DFT results

compound, space group, system, theory, V/N [Å^3/atom], experimental value
wurtzite aluminum nitride, -, -, PBE, 10.7, volume = 10.43 Å³/atom (diffraction)
C3 Ge2 Si4 Sn1, I-4m2, -, PBEsol, 15.2, -
Hf1 O8 Ti1 Zr2, P-42m, -, PBEsol, 10.7, -
marcasite iron(II) disulfide, Pnnm, +1.6% [001] uniaxial strain, r2SCAN, 13.6, unstrained FeS2 (Pnnm): volume = 13.61 Å³/atom (diffraction)
HfZrTi2Ir4Si4, Pm, -, PBE, 15.4, -
Ga1 P2 Sb1, P3m1, -, r²SCAN+rVV10, 25.9, -
wurtzite GaN, P63mc, -1% uniaxial strain along [0001], GFN1-xTB (tight binding), 12.9, unstrained GaN (P63mc): volume = 11.52 Å³/atom (diffraction)
Al1 Cu2 In1 O4, P-3m1, -, PBEsol, 11.8, -